{"formula": "tetragonal ZrZn2Si", "sg": "P4/mmm, No. 123", "xc": "r2SCAN meta-GGA", "ρph(300 K) in the ab plane [micro-ohm cm]": 8.932, "phonon-limited electrical resistivity ρc at 300 K [micro-ohm cm]": 12.95, "electron-phonon coupling strength λ": 0.283, "electronic MFP λe (T = 300 K) [nm]": 14.31}
{"formula": "ZrS2", "sg": "P63mc", "xc": "DFT-LDA", "cell volume per atom [A^3/atom]": 21.3}
{"formula": "orthorhombic BaSr2O3", "sg": "Immm, No. 71", "xc": "DFT-LDA", "cell volume per atom [A^3/atom]": 18.4}
{"formula": "monoclinic TlAlPAs", "sg": "Cc, No. 9", "xc": "rVV10", "formation energy from the elements [eV atom⁻¹]": -0.17}
{"formula": "tetragonal Na2HgSnS4", "sg": "I-4, No. 82", "xc": "GGA-PBEsol", "electron effective mass [m_0]": 0.27}
{"formula": "rhombohedral ordered Hg0.2Zn0.8S0.8Se0.2", "sg": "R3m, No. 160", "xc": "r2SCAN meta-GGA", "density [g/cm³]": 5.221, "mean nearest-neighbor separation [angstrom]": 2.366, "cell parameter a [angstrom]": 3.890, "unit-cell parameter c [angstrom]": 48.74, "mean bond length between the Hg site and its 4 nearest neighbours [angstrom]": 2.586}
{"formula": "tetragonal MgZr2Sn", "sg": "P4/mmm, No. 123", "xc": "PET-MAD-S 1.6 (machine-learned potential)", "incompressibility [GPa]": 86}
{"formula": "orthorhombic Hg3S2Se", "sg": "Imm2, No. 44", "case": "on the lattice of Cd3S2Se", "xc": "HSE06 hybrid DFT", "theoretical Eg (direct) [eV]": 0.167}
{"formula": "monoclinic MgCd2AsClI2", "sg": "Pm, No. 6", "xc": "GGA-PBEsol", "remark": "doubtful", "hole eff. mass (directional harmonic avg.) [m_0]": 0.324}
{"formula": "monoclinic GaAlInBP4", "sg": "Pm, No. 6", "xc": "r2SCAN meta-GGA", "ω_max(Γ) of the simulation cell [cm⁻¹]": 667.0, "enthalpy of mixing ΔH_mix from the Pm end members GaAl2BP4 and GaIn2BP4 [meV atom⁻¹]": -7.331}
{"formula": "YInSi2O7", "sg": "C2", "xc": "GGA-PBEsol", "formation energy from the elements [eV atom⁻¹]": -2.84}
{"formula": "orthorhombic TiTaCo2Si2", "sg": "Amm2, No. 38", "xc": "HISS+SOC", "mean density of states in a window of roughly ±0.2 eV centred on EF [states/eV per atom]": 0.306}
{"formula": "trigonal Be8Se7O", "sg": "P3m1, No. 156", "xc": "GGA-PBEsol", "hole eff. mass (directional harmonic avg.) [m_0]": 0.451, "shear modulus (VRH average) [GPa]": 56.38, "E_Hill [GPa]": 139.0, "ω_max(Γ) of the simulation cell [cm⁻¹]": 610.4, "enthalpy of mixing ΔH_mix from the P63mc end members BeO and BeSe [meV atom⁻¹]": 126.3, "Hill-averaged Poisson ratio": 0.233}
{"formula": "rhombohedral ordered SnSe0.75Te0.25", "sg": "R-3m, No. 166", "case": "+1.5% biaxial strain in the (0001) plane", "xc": "r2SCAN meta-GGA", "remark": "without LO-TO splitting", "top zone-centre optical mode [cm⁻¹]": 151}
{"formula": "orthorhombic SrPbHf2O6", "sg": "Imm2, No. 44", "case": "-1% uniaxial strain along [001]", "xc": "MACE-MPA-0 (machine-learned potential)", "energy difference ΔE with respect to the unstrained lattice [meV atom⁻¹]": 0.971, "uniaxial normal stress (compression negative) [GPa]": -2.215}
{"formula": "half-Heusler HfIrAs", "sg": "F-43m", "xc": "PET-OMAD-S (machine-learned potential)", "ω_max(Γ) of the simulation cell [cm⁻¹]": 205.9}
{"formula": "rhombohedral SnZn3Se4", "sg": "R3m, No. 160", "xc": "PET-OMat-S (machine-learned potential)", "remark": "without LO-TO splitting", "top zone-centre optical mode [cm⁻¹]": 208}
{"formula": "Pb4Zr3O10", "sg": "I4/mmm", "case": "on the lattice of Ba4Zr3O10", "xc": "vdW-DF-C09", "theoretical Eg (direct) [eV]": 2.085}
{"formula": "rhombohedral LaPtNiSi", "sg": "R3m, No. 160", "xc": "r2SCAN+rVV10", "mean density of states in a window of roughly ±0.2 eV centred on EF [states/eV per atom]": 0.452, "⟨vF⟩ [10⁵ m/s]": 5.756}
{"formula": "trigonal BaMn2P2", "sg": "P-3m1, No. 164", "xc": "HSE06 hybrid DFT", "remark": "doubtful: it relaxed to a cell whose proportions differ from the given one's by over 8%", "total magnetic moment per atom [μB per atom]": 2.00}
{"formula": "orthorhombic BeHg3S2Se2", "sg": "Fmm2, No. 42", "xc": "HSE06 hybrid DFT", "cell volume per atom [A^3/atom]": 24.0}
{"formula": "orthorhombic ordered GeSe0.5S0.5", "sg": "Pmc2_1, No. 26", "xc": "r2SCANh", "remark": "doubtful: it includes the strain energy of another functional's geometry", "enthalpy of mixing ΔH_mix from the Pnma end members GeSe and GeS [meV atom⁻¹]": 6.758}
{"formula": "tetragonal Ba4GeP", "sg": "P4/mmm, No. 123", "xc": "MACE-MPA-0 (machine-learned potential)", "remark": "without LO-TO splitting", "top zone-centre optical mode [cm⁻¹]": 146}
{"formula": "tetragonal Zr4CdGa", "sg": "I422, No. 97", "case": "+2% uniaxial strain along [110]", "xc": "GGA-PBEsol", "frequency of the lowest Γ-point optical mode (negative values denote imaginary frequencies) [cm⁻¹]": 85.91}
{"formula": "monoclinic SrSe4", "sg": "C2/c, No. 15", "xc": "HISS", "remark": "doubtful: this method may have relaxed the cell to another structure than the given one", "theoretical Eg (direct) [eV]": 2.315}
{"formula": "cubic Hf3N4", "xc": "GGA-PBEsol", "theoretical bandgap [eV]": 1.02, "observed": "band gap 2.05 eV (soft X-ray absorption and emission spectroscopy)"}
{"formula": "Fr2Mn2Br5Cl", "sg": "Amm2", "xc": "r2SCAN+rVV10", "remark": "not the ground state", "total magnetic moment per atom [μB per atom]": 1.00}
{"formula": "trigonal MgPdInSn", "sg": "P3m1, No. 156", "xc": "r2SCAN meta-GGA", "formation energy from the elements [eV atom⁻¹]": -0.37}
{"formula": "tetragonal ordered MnIn0.5Ga0.5", "sg": "P4/mmm, No. 123", "xc": "r2SCAN meta-GGA", "formation energy from the elements [eV atom⁻¹]": -0.08}
{"formula": "monoclinic In2S3", "sg": "C2/m, No. 12", "case": "+1% biaxial strain in the (001) plane", "xc": "r2SCAN meta-GGA", "cell volume per atom [A^3/atom]": 23.6, "observed": "unstrained In2S3 (R-3c): volume 21.83 Å³/atom (diffraction)"}
{"formula": "monoclinic ScNbO4", "sg": "C2/m, No. 12", "case": "+2.4% biaxial strain in the (001) plane", "xc": "G0W0+BSE", "exciton binding energy (lowest direct state) [eV]": 0.957, "lowest bright exciton energy [eV]": 4.753, "RI at 589 nm (incl. excitons)": 2.143}
{"formula": "monoclinic Ca2Hf3O8", "sg": "C2/m, No. 12", "case": "+0.75% shear strain between [100] and [010]", "xc": "r2SCAN meta-GGA", "theoretical bandgap [eV]": 4.73}